DFT results

Formula & Space group & System & Method & Result & experimental value \\
\hline
CaMn2Nb3O9 & P3c1, #158 & - & r²SCAN & maximum local magnetic moment 4.10 Bohr magnetons; μ0M 0.46 T; magnitude of the spin polarization at the Fermi level 100 %; energy advantage of parallel spin alignment over the best alternative arrangement 44 meV per magnetic atom & - \\
MgAuAl & P4/nmm, #129 & - & r2SCAN, for the best-conducting or the mean polarisation & lowest plasmon energy for the electric field along the most conductive direction or averaged over directions 8.39 eV & - \\
Cu2MoO4 & P2/c, #13 & - & r2SCAN+U & formation energy per atom -1.31 eV atom⁻¹ & - \\
ordered Ba0.5Sr1.5SiO4 & P-1, #2 & - & HSE06 & theoretical energy gap 6.39 eV & - \\
ZnBe3Te4 & P-43m, #215 & temperature: 300 & r2SCAN+rVV10 & LTC in the direction of easiest heat flow at 300 K from the phonon Boltzmann equation at the r2SCAN level 26.03 W/(m K); isotopically pure average lattice thermal conductivity at 300 K (r2SCAN, BTE) 29.62 W/(m K); r2SCAN BTE 4ph share of heat-carrying phonon scattering at T = 300 K 8.5 %; r2SCAN BTE mean free path Λ50 at 50% thermal conductivity accumulation at 300 K 160.0 nm; r2SCAN-BTE κl ∥ a at 300 K 26.03 W/(m K); κph(300 K) parallel to b from the Peierls–Boltzmann equation at the r²SCAN level 26.03 W/(m K) & - \\
delafossite CuFeO2 & - & - & HSE06 & ν of the strongest IR band at the HSE06 level 326 cm⁻¹; band strength A of the most intense infrared absorption with the HSE06 hybrid functional 2027 km/mol per formula unit; HSE06 total integrated infrared absorption intensity per unit volume 58.95 km/mol per Å³; HSE06 intensity of the strongest IR band as a share of the total IR intensity 75 %; highest zone-centre vibrational wavenumber from HSE06, excluding the LO shift 697 cm⁻¹ & highest zone-centre phonon 692 cm⁻¹ (delafossite 3R rhombohedral, single crystal, 300 K, polarized micro-Raman) \\
RhSiSe & Pbca, #61 & - & DD-r2SCANH with spin-orbit coupling & offset of the lowest direct gap above the band gap computed with DD-r²SCANH 0.06 eV & - \\
Cu2CdSnTe3S & Cm, #8 & - & HSE06 & theoretical energy gap 0.73 eV & - \\